formula	symmetry	functional	volume per atom [Å³/atom]	measured
tetragonal Al1 Co2 Nb1	P4/mmm	GGA-PBEsol	12.4	-
orthorhombic Cu1 Hg1 I4 Na1	P222	MACE-MPA-0 (machine-learned potential)	41.5	-
trigonal C1 N2 Ti3	P3̄m1	GGA-PBEsol	9.5	-
orthorhombic ordered Zr₀.₅Ti₀.₅Si	Pmc2₁	PET-OMat-S (machine-learned potential)	16.5	-
orthorhombic Mo1 Nb1 W1	Fmm2	MACE-MPA-0 (machine-learned potential)	16.6	-
tetragonal Mo1 O12 Re1 W2	P4mm	GGA-PBEsol	13.7	-
rhombohedral Al1 Ga4 In3 N8	R3̄m	GGA-PBE	10.9	-
monoclinic Hg1 S4 Se4 Zn7	Pm	Stillinger-Weber (force field)	22.1	-
rhombohedral Cd1 Cl1 Hg1 P1	R3m	PBE+D3(BJ)	28.1	-
rhombohedral Bi2 Fe1 Mn1 O6	R3	PET-OMat-S (machine-learned potential)	12.9	-
monoclinic Al1 As3 Ga1 In1	Cm	PET-OMAD-S+D3(BJ) (machine-learned potential)	23.7	-
orthorhombic HfGeO₄ (hafnium germanate)	Cmmm	GGA-PBEsol	10.9	HfGeO4 (I41/a): volume = 10.34 Å³/atom (diffraction)
LaYTa2O8	P2	DFT-LDA	12.5	-
alpha-CsSnI3	Pm-3m	PET-OMat-S (machine-learned potential)	50.0	CsSnI3 (Pnma): volume = 43.59 Å³/atom (300 K, diffraction)
Ta3Nb	Fm-3m	PET-MAD-S 1.6 (machine-learned potential)	18.2	-
L12 Fe₃Ge	-	GGA-PBEsol	11.6	Fe3Ge (P63/mmc): volume = 12.21 Å³/atom (diffraction)